Computed values

AgInTe₂ (Ima2)
functional: DFT-r2SCAN
ΔEf: -0.34 eV per atom
expt.: AgInTe2 (I-42d): formation enthalpy -115.1 kJ/mol (powder, 298 K, solid-state EMF at 420-489 K)

LiNi₄As₂ (P4₂/mnm)
functional: DFT-r2SCAN
ΔEf: -0.37 eV per atom

Sc₄Ru₇Si₂As₄ (I4/mmm)
functional: DFT-r2SCAN
ΔEf: -0.85 eV per atom

Th₃U₂Pd₂Pt₁₃ (P4/mmm)
functional: r2SCAN+rVV10
ΔEf: -0.99 eV per atom